First-principles data

Task: estimate the hybrid DFT (HSE06) result for Cd4HgSe5 [I-4m2].
Answer: calculated direct band gap 1.108 eV

Task: estimate the DFT-PBEsol result for antiperovskite Fe3NiN.
Answer: DOS at EF 1.163 states/eV per atom, spin polarization near the Fermi level -35.22 % and maximum local spin moment 2.248 Bohr magnetons

In the lab, unstrained TiC (Fm-3m) shows a longitudinal speed of sound of 10.12 km/s (ceramic, ultrasonic pulse-echo), a transverse speed of sound of 6.1 km/s (ceramic, 96% dense, pulse-echo ultrasonic) and a Debye temperature of 860 K (calorimetric).
Task: estimate the PET-MAD-S 1.6 (machine-learned potential) result for rock-salt TiC [Fm-3m] (on the lattice of TiN).
Answer: longitudinal acoustic velocity (polycrystalline average) 10.63 km/s, vt (polycrystal) 6.258 km/s and elastic-constant Debye temperature TD 973.7 K

Measurements on MoTe2 (P63/mmc) at ambient pressure find a volume of 24.96 Å³/atom (diffraction).
Task: estimate the rev-vdW-DF2 result for 2H-molybdenum(IV) telluride (pressure: 1.5 GPa).
Answer: atomic volume 24.5 Å3/atom

Task: estimate the DFT-PBEsol result for Y2PbSnO6 [R32, #155].
Answer: density 6.678 g/cm3, average nearest-neighbor distance ⟨dNN⟩ 2.097 Å, a-axis lattice constant 5.895 Å, c-axis lattice parameter 14.87 Å and average nearest-neighbor distance at the 3-coordinate Sn site 1.956 Å

Q: What does DFT-PBEsol give for Ba2CeZrO6 [P4/mmm, #123] (uniaxially strained by +2.4% along [110])?
A: The strain-induced change in total energy is 5.735 meV atom⁻¹ and the σ_uniaxial (tensile > 0) is 4.843 GPa.

Q: What does DFT (r2SCAN) give for TiRuO3 [R3c] (+1% uniaxial strain along [0001])?
A: The strain-induced change in total energy is 0.410 meV atom⁻¹ and the σ_uniaxial (tensile > 0) is 1.255 GPa.

Q: What does PET-OMat-S (machine-learned potential) give for Y3InC [Pm-3m, #221] (biaxial ε∥ = -1.2%, (110) plane)?
A: The atomic volume is 23.4 Å3/atom.

Q: What does RPBE give for LiAgFeTe2 [C2/m, #12] (remark: not the ground state)?
A: The calculated energy gap is 0.00 eV.

Q: What does DFT (r2SCAN) give for TaNbP2 [P-6m2]?
A: The average DOS within approximately ±0.2 eV of the Fermi level is 0.164 states/eV per atom.

Q: What does MEAM (force field) give for AlN [Fm-3m] (+1.6% biaxial strain in the (111) plane)?
A: The frequency of the lowest Γ-point optical mode (negative values denote imaginary frequencies) is 389.9 cm-1.

Task: estimate the PBE+D3(BJ) result for LiIn [Pm-3m] (remark: doubtful).
Answer: average DOS within approximately ±0.2 eV of the Fermi level 0.301 states/eV per atom

Task: estimate the DFT (r2SCAN) result for Co2Al6B4O17 [Cm, #8].
Answer: magnetization M 0.00 Bohr magnetons per atom

In the lab, La2O2Te (I4/mmm) shows a volume of 22.13 Å³/atom (diffraction).
Q: What does DFT (r2SCAN) give for lanthanum oxytelluride [I4/mmm, #139]?
A: The atomic volume is 22.4 Å3/atom.

Task: estimate the DFT-PBE result for Ba7Fe2Al2Si9 [Fmm2, #42].
Answer: a-axis lattice constant 10.34 Å, unit cell dimension b 25.23 Å and c-axis lattice parameter 8.406 Å

Task: estimate the PBE+D3(BJ) result for GaAlAsSb [R3m, #160] (remark: without LO-TO splitting).
Answer: highest Γ-point phonon frequency 361 cm-1